PBE0 gives tetragonal ordered Ga₀.₄Al₀.₆N (space group I4/mmm) (at 6 GPa) a theoretical band gap of 4.3 eV. Experiment gives Ga0.4Al0.6N (alloy, wurtzite, P63mc) a band gap of 4.72 eV (film, 295 K, optical transmission). GGA-PBEsol predicts that cubic Ir₂CuAl (space group Fm3̄m) (remark: without LO-TO splitting) has a highest zone-center phonon frequency of 327 cm⁻¹. TASK predicts that AsSeCl (space group C2/m) has a hole mass (harmonic mean over directions) of 0.731 m_e. r2SCAN+D4 gives Rb2CdF2Cl2 (space group I4/mmm) (remark: without LO-TO splitting) a highest zone-center phonon frequency of 325 cm⁻¹. PBE0-1/3 predicts that trigonal Sc₂GaN₃ (space group P3̄m1) (+0.5% biaxial strain in the (0001) plane) has a theoretical band gap of 3.2 eV. TPSS gives rhombohedral Rb₂AuI (space group R3̄m) a formation energy of -0.9 eV per atom. PET-OMAD-S+D3(BJ) (machine-learned potential) gives Li2TlGaSe4 (space group I-4) (remark: without LO-TO splitting) a highest zone-center phonon frequency of 417 cm⁻¹. HSE gives orthorhombic WRuCoNi (space group Pmmm) a density of states within about 0.2 eV of the Fermi level of 0.445 states/eV per atom, a spin polarisation near the Fermi level of 27.54 % and a largest spin moment on one atom of 1.964 μB. MGGAC predicts that hexagonal CeSH (space group P6₃/mmc) has a density of states within about 0.2 eV of the Fermi level of 1.622 states/eV per atom, a spin polarisation near the Fermi level of 99.58 % and a largest spin moment on one atom of 0.978 μB. OFR2 gives ScZr3N (space group Pm-3m) a formation energy of -0.8 eV per atom. MEAM (force field) gives Co4Ni (space group Immm) (-1.2% biaxial strain in the (100) plane) (remark: without LO-TO splitting) a highest zone-center phonon frequency of 330 cm⁻¹. r2SCAN-L gives ZnPd5As (space group P4/mmm) a formation energy of -0.4 eV per atom. HSE predicts that monoclinic ordered MgSnP₁.₅Sb₀.₅ (space group C2) has a volume of 27 Å³ per atom. GGA-PBEsol predicts that CuAgCdSnSSe3 (space group P1) has a volume of 25 Å³ per atom. HSE gives tetragonal ordered SrS₀.₅Te₀.₅ (space group P4/nmm) a theoretical band gap of 2.8 eV. GGA-PBEsol predicts that orthorhombic perovskite lanthanum gallate has a theoretical smallest direct gap of 3.798 eV. Experiment gives LaGaO3 (Pnma) a band gap of 4.4 eV (orthorhombic perovskite). PET-OMat-S (machine-learned potential) predicts that zinc-blende boron phosphide (space group F4̄3m) has a mean lattice thermal conductivity at 300 K of 406.9 W/(m K) and a mean lattice thermal conductivity at 300 K with a single isotope of each element of 454.4 W/(m K). Experimentally, it has a thermal conductivity of 490 W/(m K). GGA-PBEsol gives Sc4Au3In (space group R-3m) (at 3 GPa) a volume of 19 Å³ per atom. r²SCAN gives rhombohedral ordered Ge₀.₅Si₃.₅C (space group R3m) (at 4 GPa) a lowest optical phonon at the zone centre (negative if imaginary) of 82.94 cm⁻¹. GGA-PBEsol predicts that tetragonal Sr₃Sc₂Li₂O₅Se₂ (space group I4/mmm) has a formation energy of -2.7 eV per atom. PET-MAD-S 1.6 (machine-learned potential) gives tetragonal ZrPdIn₅ (space group P4/mmm) a bulk modulus of 70 GPa. PBEsol on HSE06 bands + spin-orbit coupling predicts that InAl2P2As (space group P3m1) has an electron mobility at 300 K (mean over directions) of 313.7 cm²/(V s), an electron mobility at 300 K (in the basal plane) of 327.1 cm²/(V s), an electron mobility at 300 K (along c) of 287.0 cm²/(V s), a hole mobility at 300 K (mean over directions) of 185.4 cm²/(V s), a hole mobility at 300 K (in the basal plane) of 247.9 cm²/(V s) and a hole mobility at 300 K (along c) of 60.29 cm²/(V s). r²SCAN gives monoclinic Nb₄VCrC₂N₄ (space group Cm) (+3% biaxial strain in the (100) plane, other dimensions held) a lowest optical phonon at the zone centre (negative if imaginary) of 155.5 cm⁻¹. PET-MAD-S 1.6 (machine-learned potential) predicts that chalcopyrite zinc tin nitride (-0.5% biaxial strain in the (001) plane) has a volume of 13 Å³ per atom. GGA-PBEsol gives tetragonal barium molybdate (remark: without LO-TO splitting) a highest zone-center phonon frequency of 892 cm⁻¹. Experiment gives it a highest zone-centre phonon of 892 cm⁻¹ (spontaneous Raman). r²SCAN predicts that monoclinic lithium metasilicate (space group Cc) has a formation energy of -2.7 eV per atom. In experiments on Li2SiO3 (Cmc21), the formation enthalpy is -1648.1 kJ/mol (298 K). PET-MAD-S 1.6 (machine-learned potential) gives orthorhombic ordered AlP₀.₈Sb₀.₂ (space group Imm2) a formation energy of -0.6 eV per atom. BLYP gives corundum-type gallium(III) oxide (remark: doubtful: it includes the strain energy of another functional's geometry) a formation energy of -1.7 eV per atom. As measured, Ga2O3 (C2/m) has a formation enthalpy of -2.239 eV/atom (298 K). r²SCAN gives rhombohedral CdIn₂PbO₆ (space group R3̄) a mean electron effective mass of 0.16 electron masses. r2SCAN+D3(BJ) predicts that orthorhombic In₂TlAl₂Sb₅ (space group Imm2) (at 1.5 GPa) has a volume of 32 Å³ per atom. r²SCAN predicts that monoclinic CaSn₂Ge₂ (space group C2/m) has a lattice constant a of 7.967 Å, a lattice constant b of 4.920 Å, a lattice constant c of 6.725 Å, a density of 5.326 g/cm³, a mean distance to the nearest neighbour of 2.836 Å and a mean distance from Sn to its 4 nearest neighbours of 2.818 Å. rVV10 gives monoclinic RbTaSBr₄ (space group C2) a mean electron effective mass of 1.07 electron masses.